Calculated properties

SrCaGe2TeS3 (Pm) by r2SCAN (remark: without LO-TO splitting) → top zone-centre optical mode 289 cm-1
Au4In7Sb (P-43m) by PBEsol (remark: without LO-TO splitting) → top zone-centre optical mode 147 cm-1
In3GaN2As2 (Cm), (010) biaxial strain, ε = -0.5% by r2SCAN (remark: without LO-TO splitting) → top zone-centre optical mode 547 cm-1
MnFe2Pd3 (P4/mmm) by PET-OMat-S (machine-learned potential) (remark: not the ground state; without LO-TO splitting) → top zone-centre optical mode 232 cm-1
Ga5PAs3Sb (Imm2) by PBEsol (remark: without LO-TO splitting) → top zone-centre optical mode 339 cm-1
SiH3Br (Cmc21) by MACE-MPA-0+D3(BJ) (machine-learned potential) (remark: without LO-TO splitting) → top zone-centre optical mode 2199 cm-1
A15 Nb3Sb, pressure: 8 GPa by PET-OMAD-S (machine-learned potential) (remark: without LO-TO splitting) → top zone-centre optical mode 257 cm-1; vs measured: Nb3Sb (Pm-3n) at ambient pressure: highest zone-centre phonon = 257 cm⁻¹ (single crystal, 283 K, Raman scattering)
Ba3Sb2O8 (R-3m), (0001) biaxial strain, ε = -2.4% by PBEsol (remark: without LO-TO splitting) → top zone-centre optical mode 751 cm-1